Simulation summary

compound  symmetry  measured  method  longitudinal speed of sound [km/s]  transverse speed of sound [km/s]  Debye temperature [K]
LaOs4Sb12  Im-3  Debye temperature 270 K (single crystal, calorimetric, relaxation calorimetry)  r²SCAN+D4  4.53  2.56  292
In4Se3  Pnnm  longitudinal speed of sound 3.15 km/s (polycrystal, ultrasonic measurement), transverse speed of sound 1.81 km/s (polycrystal, ultrasonic measurement), Debye temperature 198 K (from elastic constants, ultrasonic pulse-echo)  r²SCAN+rVV10  3.13  1.75  190